{"compound": "C6H8Al2O4", "space_group": "No. 2", "system": "+2% uniaxial strain along [001], other dimensions held", "method": "LDA", "calculated energy band gap [eV]": 2.79}
{"compound": "V4N3", "space_group": "No. 166", "system": "on the lattice of Ti4N3", "method": "PBEsol", "electronic density of states near the Fermi level (within about 0.2 eV) [states/eV per atom]": 0.674}
{"compound": "Rb2FeSe2O6", "space_group": "No. 166", "method": "PBEsol", "mass per unit volume [g/cc]": 4.608, "mean NN distance [Å]": 1.975, "unit-cell parameter a [Å]": 5.592, "c lattice constant [Å]": 19.19, "average Rb-site bond length (3 nearest neighbors) [Å]": 2.907}
{"compound": "Np2Rh2In", "space_group": "P4/mbm", "method": "PBEsol", "atomic volume [A^3/atom]": 19.9}
{"compound": "Ba2RuHgN", "space_group": "No. 123", "method": "PBEsol", "ΔEf [eV/atom]": -0.47}
{"compound": "Fe2Ru5Si", "space_group": "No. 55", "method": "MACE-MPA-0 (machine-learned potential)", "remark": "not the ground state", "bulk modulus B [GPa]": 262}
{"compound": "D019 WCo3", "space_group": "P63/mmc", "system": "-0.8% biaxial strain in the (10-10) plane", "method": "PBEsol+DMFT", "maximum PM-phase persistent d-shell moment [μB]": 0.214, "largest instantaneous d-electron local moment [μB]": 1.450, "quasiparticle mass enhancement": 1.484}
{"compound": "ordered CuTe0.5S0.5", "space_group": "No. 36", "method": "PBEsol", "calculated energy band gap [eV]": 0.00}
{"compound": "CI3F3Ge", "space_group": "No. 12", "method": "HSE06+D3", "mass per unit volume [g/cc]": 3.380, "mean NN distance [Å]": 1.860, "unit-cell parameter a [Å]": 13.75, "b-axis length [Å]": 10.26, "c lattice constant [Å]": 7.316, "β (conventional cell) [degrees]": 95.72}
{"compound": "Zr2FeAl3", "space_group": "No. 194", "method": "PBEsol", "remark": "not the ground state; doubtful", "largest on-site spin moment [μB]": 0.509}
{"compound": "ordered Sn0.5Ge2Si0.5N4", "space_group": "No. 6", "system": "+1.8% shear strain between [100] and [010]", "method": "MACE-MPA-0+D3(BJ) (machine-learned potential)", "energy relative to the unstrained structure [meV atom⁻¹]": 0.560, "shear component of the stress tensor [GPa]": 0.777}
{"compound": "SrCaNI", "space_group": "No. 166", "method": "BEEF-vdW", "ΔEf [eV/atom]": -1.24}
{"compound": "Li3AuF6", "space_group": "No. 146", "method": "PBEsol", "remark": "doubtful: a missing or small moment may come from starting with too little spin, or none", "ΔEf [eV/atom]": -2.07}
{"compound": "phosphorus(V) chloride (PCl5)", "space_group": "No. 14", "method": "LDA", "me* [m_0]": 1.27}
{"compound": "KGaTe2", "space_group": "Cccm", "method": "HSEsol", "calculated direct gap Eg,dir [eV]": 1.829}
{"compound": "FeGa2Al6", "space_group": "No. 189", "system": "spins parallel", "method": "LDA", "atomic volume [A^3/atom]": 15.0}
{"compound": "Ti3Re8Al", "space_group": "No. 156", "system": "-3% biaxial strain in the (0001) plane", "method": "PET-OMat-S (machine-learned potential)", "energy relative to the unstrained structure [meV atom⁻¹]": 34.07, "average in-plane stress (σxx + σyy)/2 (tensile > 0) [GPa]": -11.71}
{"compound": "Ba2PrRuO6", "space_group": "No. 123", "system": "P4/mmm order with 67% unlike pairs", "method": "mBEEF", "remark": "doubtful: it includes the strain energy of another functional's geometry", "relative energy E_rel (reference: Fm-3m ordering) [meV atom⁻¹]": 46.06}
{"compound": "MoCo5", "space_group": "No. 65", "method": "LDA", "total magnetic moment per atom [μB per atom]": 0.48}
{"compound": "C13H16Ru", "space_group": "P212121", "system": "at 8 GPa", "method": "rVV10", "atomic volume [A^3/atom]": 6.8, "observed": "C13H16Ru (P212121) at ambient pressure: volume 8.90 Å³/atom (150 K, diffraction)"}
{"compound": "C3H9ClSi", "space_group": "No. 11", "system": "+5.4% shear strain between [001] and [010]", "method": "MGGAC", "me* [m_0]": 0.55}
{"compound": "MnZnF4", "space_group": "P21212", "method": "PBEsol", "largest on-site spin moment [μB]": 4.331, "relative energy E_rel (reference: Pnc2 ordering) [meV atom⁻¹]": 1.586}
{"compound": "V3Hf3GeSi2", "space_group": "No. 189", "method": "PET-OMat-S (machine-learned potential)", "softest optical mode frequency at q = 0 (negative if unstable) [cm^-1]": -117.6}
{"compound": "W3Ag2Ni", "space_group": "No. 123", "system": "on the lattice of W3Ir2Ni", "method": "HSE06", "bulk modulus B [GPa]": 302}
{"compound": "Ta2MoMn", "space_group": "Fm-3m", "method": "MACE-MPA-0 (machine-learned potential)", "G_VRH [GPa]": 99.54, "Hill-averaged Young's modulus [GPa]": 265.6, "single-crystal elastic constant C11 [GPa]": 447.4, "single-crystal elastic constant C12 [GPa]": 176.8, "single-crystal elastic constant C44 [GPa]": 80.91, "νH": 0.334}
{"compound": "As2Sb2Te3", "space_group": "No. 166", "method": "optB88-vdW", "calculated energy band gap [eV]": 0.00}
{"compound": "YbNiIn2", "space_group": "Cmcm", "method": "r2SCAN+SOC", "electronic density of states near the Fermi level (within about 0.2 eV) [states/eV per atom]": 3.474}
{"compound": "HgSnSe", "space_group": "No. 129", "method": "PET-OMat-S (machine-learned potential)", "remark": "doubtful: it relaxed to a cell whose proportions differ from the given one's by over 8%", "atomic volume [A^3/atom]": 31.6}
{"compound": "K4LiCuAsP", "space_group": "No. 8", "method": "r2SCAN+rVV10", "calculated energy band gap [eV]": 1.34}
{"compound": "W2RuPt2Si4", "space_group": "P3m1", "method": "WC", "calculated energy band gap [eV]": 0.00}
{"compound": "CaNiGe2", "space_group": "No. 63", "method": "PBEsol", "ΔEf [eV/atom]": -0.60}
{"compound": "CaIn2SiO6", "space_group": "Cc", "method": "r2SCAN", "me* [m_0]": 0.37}